Compound	Space group	Case	expt.	Functional	Remark	Formation energy from the elements [eV atom⁻¹]
NbPb2ScO6	Pmm2	-	-	MACE-MPA-0+D3(BJ) (machine-learned potential)	-	-2.45
monoclinic hafnium oxide	-	-	formation enthalpy -1144.7 kJ/mol, or -3.9547 eV/atom (monoclinic, 298 K)	DFT (PBE)	doubtful: it includes the strain energy of another functional's geometry	-3.61
KSrNbSbO6	F-43m	-	-	DFT (r2SCAN)	-	-2.46
1T-platinum ditelluride	-	-	formation enthalpy -81 kJ/mol (powder, 298.15 K, calorimetry)	revTPSS	doubtful: it includes the strain energy of another functional's geometry	-0.35
MgGe2O5	Cmcm	-	-	SevenNet-0 (machine-learned potential)	-	-1.93
In2GaAlAs4	Cm	-	-	vdW-DF	doubtful: it includes the strain energy of another functional's geometry	-0.31
BaNi2GeSn	I4mm	-	-	AM05	doubtful: it includes the strain energy of another functional's geometry	-0.40
Co6WTa	P-6m2	spins ferromagnetic	-	MS2	doubtful	-0.19
SiZr2TiO8	P-4m2	-	-	DFT (r2SCAN)	doubtful: it includes the strain energy of another functional's geometry	-3.11
NbTaRb2O6	Fm-3m	-	-	DFT (r2SCAN)	-	-2.79
AuAlO2	R-3m	-	-	DFT (PBEsol)	-	-1.68
In4Te2SeS	Pm	-	-	MACE-MPA-0+D3(BJ) (machine-learned potential)	-	-0.39
niobium nitride	Fm-3m	-	NbN (phase not stated): formation enthalpy -56.2 kcal/mol (298 K)	DFT (LDA)	doubtful: it includes the strain energy of another functional's geometry	-1.41
HgPb3S4	R-3m	-	-	PET-MAD-S 1.6 (machine-learned potential)	-	-0.54
Cs2CdSnCl6	P4/mmm	-	-	PET-OMAD-S (machine-learned potential)	-	-1.50
WSnLi2O6	P4/m	-	-	DFT (PBEsol)	-	-1.96
Au4BeO6	R-3m	-	-	MACE-MPA-0 (machine-learned potential)	-	-0.45
VPb2ScO6	Amm2	-	-	LAK	doubtful: it includes the strain energy of another functional's geometry	-2.49
AlSc3O6	R3	-	-	rSCAN	doubtful: it includes the strain energy of another functional's geometry	-3.67
Sn2Au3Ag3	Pm	-	-	DFT (LDA)	-	-0.08
GaAuBa2F8	P4mm	-	-	PET-MAD-S 1.6 (machine-learned potential)	doubtful: it includes the strain energy of another functional's geometry	-2.89
Al2In3As5	Imm2	-	-	DFT (r2SCAN)	-	-0.48
SnSrO2	P4mm	-	-	PBE+D3(BJ)	-	-2.04
NbTa3O10	Amm2	-	-	DFT (LDA)	doubtful: it includes the strain energy of another functional's geometry	-2.98
titanium tetrachloride	C2/c	-	-	PET-OMat-S+D3(BJ) (machine-learned potential)	-	-1.84
Pd4Se3S5	R3	-	-	DFT (r2SCAN)	-	-0.27
LiPd2Tl	I4/mmm	-	-	DFT (PBE)	-	-0.40
lanthanum tantalate	Pmn2_1	-	-	DFT (PBE)	-	-3.09
Cu9EuMg2	P6_3/mmc	-	-	r2SCAN+D3(BJ)	doubtful: it includes the strain energy of another functional's geometry	-0.11
PbSiN2	P3m1	-	-	WC	doubtful: it includes the strain energy of another functional's geometry	-0.20
Ni2Pt4Ge3	Amm2	-	-	SCAN	doubtful: it includes the strain energy of another functional's geometry	-0.38
Sn2S2SeTe	P3m1	-	-	revPBE+D3(BJ)	doubtful: it includes the strain energy of another functional's geometry	-0.40